Calculated properties

With revPBE, we obtain for TiMn<sub>2</sub> (P6<sub>3</sub>/mmc) a density of electronic states g(E) within roughly 0.4 eV on either side of the Fermi level of 1.323 states/eV per atom.
Calculations on a 2D form of indium monosulfide (InS) (+0.75% biaxial strain in its plane) with PET-OMat-S (machine-learned potential) yield an elastic strain energy of 0.866 meV atom⁻¹ and a mean in-plane stress (σ<sub>xx</sub> + σ<sub>yy</sub>)/2 (negative in compression) of 0.546 N/m.
With MACE-MPA-0 (machine-learned potential), we obtain for ScTaO4 (P-4m2) a lowest optical phonon frequency at Γ (imaginary shown as negative) of -121.3 1/cm.
Calculations on Ga<sub>13</sub>Ge<sub>2</sub> (R-3m) with RPBE yield a formation energy from the elements of 0.05 eV/atom.
With PBE, we obtain for MnFe<sub>2</sub> (Fmmm) (+1.6% biaxial strain in the (010) plane, other dimensions held) a net magnetic moment μ of 1.73 μB per atom.
Calculations on thortveitite (scandium disilicate) with GLLB-SC yield a computed smallest direct gap of 8.134 eV.
With rev-vdW-DF2, we obtain for Sn<sub>2</sub>GeSi<sub>7</sub> (R3m) (+3% biaxial strain in the (0001) plane, other dimensions held) a density of electronic states g(E) within roughly 0.2 eV on either side of the Fermi level of 0.033 states/eV per atom, an elastic strain energy of 20.95 meV atom⁻¹ and a mean in-plane stress σ<sub>∥</sub> (positive = tensile) of 4.426 GPa.
Calculations on TiPbS<sub>2</sub>Se<sub>2</sub> (P3m1) with rev-vdW-DF2 yield a density of electronic states g(E) within roughly 0.2 eV on either side of the Fermi level of 0.317 states/eV per atom.
With LDA, we obtain for strontium manganite (SrMnO<sub>3</sub>) (Pm-3m) (remark: not the ground state) a net magnetic moment μ of 0.60 μB per atom.
Calculations on CuIn (P3m1) with PET-MAD-S 1.6 (machine-learned potential) (remark: doubtful: it relaxed to a cell whose proportions differ from the given one's by over 8%) yield a formation energy from the elements of 0.20 eV/atom.
With PBE, we obtain for InGaO<sub>3</sub> (P6<sub>3</sub>/mmc) a formation energy from the elements of -1.66 eV/atom.
Calculations on Gd2SeP (R-3m) (+1.5% biaxial strain in the (0001) plane, other dimensions held) with PBEsol yield a net magnetic moment μ of 0.00 μB per atom.
With r2SCAN, we obtain for InGa<sub>4</sub>Al<sub>3</sub>N<sub>8</sub> (Cm) (+2% uniaxial strain along [001]) a hole effective mass m<sub>h</sub>* harmonically averaged over directions of 0.694 m₀.
With vdW-DF-cx, we obtain for fluorite-type PtGa<sub>2</sub> (Fm-3m) a density of electronic states g(E) within roughly 0.2 eV on either side of the Fermi level of 0.411 states/eV per atom and a mean Fermi velocity ⟨v<sub>F</sub>⟩ of 10.05 10⁵ m/s.
With PBE+D3(BJ), we obtain for VPtTe<sub>4</sub> (C2/m) a mean Te-site bond distance (CN = 3) of 2.699 Å.
With PBEsol, we obtain for HgSiN<sub>2</sub> (P3m1) (remark: doubtful: it includes the strain energy of another functional's geometry) a formation energy from the elements of -0.10 eV/atom.
Calculations on PtCu (P4mm) with r2SCAN yield a density of electronic states g(E) within roughly 0.2 eV on either side of the Fermi level of 0.673 states/eV per atom.
Calculations on MnZnO<sub>2</sub> (P3m1) (spins alternating (10-10) planes) with PBE+U (remark: doubtful: it includes the strain energy of another functional's geometry) yield an energy difference ΔE with respect to the ferromagnetically initialised state of -8.88 meV per Mn atom.
With PET-OMat-S (machine-learned potential), we obtain for Ag2CoSb (Fm-3m) (remark: not the ground state) a formation energy from the elements of 0.44 eV/atom.
With PBEsol, we obtain for NaCuSe (P4/nmm) an a of 4.023 Å, a unit cell dimension c of 6.813 Å, a calculated density of 4.984 g/cc and a mean nearest-neighbour distance of 2.658 Å. As measured, NaCuSe (P4/nmm) has a = 4.1, c = 6.82 Å (diffraction).
With PBE, we obtain for Pb<sub>2</sub>SnTiO<sub>6</sub> (P4/mmm) a calculated density of 8.492 g/cc, a mean nearest-neighbour distance of 2.154 Å, an a of 4.055 Å, a unit cell dimension c of 8.050 Å and a mean Sn-site bond distance (CN = 6) of 2.048 Å.
With PBE, we obtain for titanium nitride (TiN) (P6<sub>3</sub>/mmc) (on the lattice of MoN) a mean nearest-neighbour distance of 2.179 Å and a mean Ti-site bond distance (CN = 6) of 2.179 Å.
With PBE+U, we obtain for YLu<sub>3</sub>Fe<sub>4</sub>O<sub>12</sub> (Pm) a V/N of 11.2 Å3/atom.
With PET-MAD-S 1.6 (machine-learned potential), we obtain for HfZrGe<sub>4</sub>Si<sub>2</sub>O<sub>16</sub> (C2/m) (-2.25% biaxial strain in the (001) plane) a V/N of 9.5 Å3/atom.